When cubic NaNiBe₁₂ (space group Fm3̄c) is calculated with r2SCAN+rVV10, the atomic volume is 9.9 Å3/atom.

We ran PBE on orthorhombic Ag₂BaTe₂ (space group Pnma) and found that its atomic volume is 30.7 Å3/atom.

We ran PBE on tetragonal LaScAs (space group I4/mmm) and found that its atomic volume is 25.2 Å3/atom.

When Ca5Mn2O8 (space group Immm) is calculated with r2SCAN, the atomic volume is 13.3 Å3/atom.

We ran r2SCAN on tetragonal V₄W₃Ir₅ (space group P4/mmm) and found that its atomic volume is 14.3 Å3/atom.

When hexagonal FrLaS₂ (space group P6₃/mmc) is calculated with r2SCAN+rVV10, the atomic volume is 33.2 Å3/atom.

When P8Cl (space group C2/m) is calculated with r2SCAN+rVV10, the atomic volume is 20.6 Å3/atom.

When GaGe2 (space group P42/ncm) is calculated with r2SCAN, the atomic volume is 23.3 Å3/atom.

We ran r2SCAN on tetragonal Pd₂AgGa (space group P4/mmm) and found that its atomic volume is 15.2 Å3/atom.

When tetragonal FeGa₂O₄ (space group I4₁/amd) is calculated with r2SCAN+rVV10, the atomic volume is 10.4 Å3/atom.

When rhombohedral CsNbF₆ (space group R3̄m) is calculated with PBE, the atomic volume is 20.7 Å3/atom. In experiments on CsNbF6 (R-3), the volume is 18.22 Å³/atom (diffraction).

When rhombohedral Y₂Fe₉Al₈ (space group R3̄m) is calculated with r2SCAN, the atomic volume is 14.6 Å3/atom.

We ran PBE on cubic K₂MgBeF₆ (space group Fm3̄m) and found that its atomic volume is 11.7 Å3/atom.

We ran r2SCAN on Cs2AuSn (space group I-42m) and found that its atomic volume is 52.2 Å3/atom.

When cubic Ne₂LuInF₆ (space group Fm3̄m) is calculated with r2SCAN, the atomic volume is 14.9 Å3/atom.

When tetragonal Y₄O₄BrCl₃ (space group P4mm) is calculated with PBE, the atomic volume is 21.1 Å3/atom.

We ran r2SCAN on orthorhombic PdCrO₄ (space group Pmn2₁) and found that its atomic volume is 12.6 Å3/atom.

When monoclinic NaGeNbO₅ (space group C2/c) is calculated with r2SCAN, the atomic volume is 12.9 Å3/atom. In the lab, NaGeNbO5 (P21/c) shows a volume of 12.87 Å³/atom (diffraction).

When orthorhombic CaPtAl (space group Pnma) is calculated with PBE, the atomic volume is 20.3 Å3/atom. In the lab, it shows a volume of 19.82 Å³/atom (293 K, diffraction).

We ran r2SCAN on monoclinic Ag₂RuSbO₆ (space group C2) and found that its atomic volume is 13.6 Å3/atom.

When tetragonal Ta₂Fe (space group I4/mcm) (no spin) is calculated with r2SCAN, the atomic volume is 15.5 Å3/atom.

When rhombohedral TlTmSe₂ (space group R3̄m) is calculated with r2SCAN+rVV10, the atomic volume is 27.8 Å3/atom.

When IrVF6 (space group Fm-3m) is calculated with r2SCAN, the atomic volume is 15.2 Å3/atom.

When K2Te (space group P63/mmc) is calculated with r2SCAN, the atomic volume is 37.8 Å3/atom. Experiment gives K2Te (Fm-3m) a volume of 45.15 Å³/atom (diffraction).